DFT results

[MACE-MPA-0 (machine-learned potential)] AuCu3-type LaSn₃: V/N = 28 Å^3/atom; vs experiment: volume = 27.34 Å³/atom (diffraction)
[PBE] Mg₂Pb₃Se₅ (I4/mmm), uniaxial strain ε = +1.6% along [100]: V/N = 27 Å^3/atom